Computed values

PtSnSe4, two-dimensional crystal by HSE06@PBE → electron affinity 4.4 eV
trigonal TiTa2C3 [P-3m1], uniaxial ε_[0001] = +3%, ε_⊥ = 0 by DFT (PBEsol) → density of electronic states g(E) within roughly 0.2 eV on either side of the Fermi level 0.323 states/eV per atom, strain energy per atom 15.98 meV/atom, uniaxial tensile stress (negative in compression) 15.54 GPa
zinc-blende GaP [F-43m] by r2SCAN+D4 → volume per atom 20 A^3/atom; vs measured: volume 20.24 Å³/atom (diffraction)
ferroelectric orthorhombic zirconia, biaxially strained by +3% in the (100) plane by HSE06@PBE → computed minimum direct band gap 5.705 eV; vs measured: unstrained ZrO2 (monoclinic, P21/c): smallest direct gap 5.3 eV (electron energy loss spectroscopy)
rhombohedral Ag6SiCrO8 [R3] by DFT (PBEsol) (remark: doubtful: it includes the strain energy of another functional's geometry) → formation enthalpy -0.9 eV per atom
TiSiC2 [P63mc] by DFT (PBE) → compression modulus 178 GPa
Lu2ZnS4 [Fd-3m], on the lattice of Lu2CdS4 by HSE06@PBE → computed electronic band gap 1.8 eV; vs measured: unstrained Lu2ZnS4 (olivine type, Pnma): band gap 3.7 eV
NaLiSn4As4 [P2/m], +1.6% biaxial strain in the (001) plane, other dimensions held by PET-OMAD-S (machine-learned potential) → strain energy per atom 4.052 meV/atom, average of the two in-plane principal stresses (tension taken as positive) 1.618 GPa
tetragonal VSnBa2O6 [P4/mmm] by DFT (PBE) → density of electronic states g(E) within roughly 0.2 eV on either side of the Fermi level 0.315 states/eV per atom, spin polarization near E_F 99.61 %, largest local magnetic moment (spin contribution) 0.977 Bohr magnetons
rhombohedral GaIn2BiO6 [R3] by DFT (PBE) → harmonic mean of the directional hole effective masses 2.679 m0
tetragonal FeCrB2 [I41md], +2% strain applied along the [110] axis by SevenNet-l3i5 (machine-learned potential) → volume per atom 8 A^3/atom
Co2AgPd2Si5 [P4mm] by DFT (PBE) (remark: doubtful: it includes the strain energy of another functional's geometry) → formation enthalpy -0.1 eV per atom
tetragonal Pb4MgSSe4 [I4mm], biaxially strained by +1.6% in the (110) plane by DFT (PBE) → (110) out-of-plane strain -0.294 %
HgZnS2 [P3m1] by PET-OMat-S (machine-learned potential) → formation enthalpy -0.4 eV per atom
CoC2N2S2, two-dimensional crystal, uniaxially strained in-plane by +1.5%, normal to a shortest lattice vector by DFT (PBEsol) → net magnetic moment μ 0.1 μ_B/atom
LiTi2Cr6O13 [R-3] by PBE+U → computed E_g sampled on the k-grid (possibly larger than the full-zone gap, set to 0 when less than 0.1 eV) 0.00 eV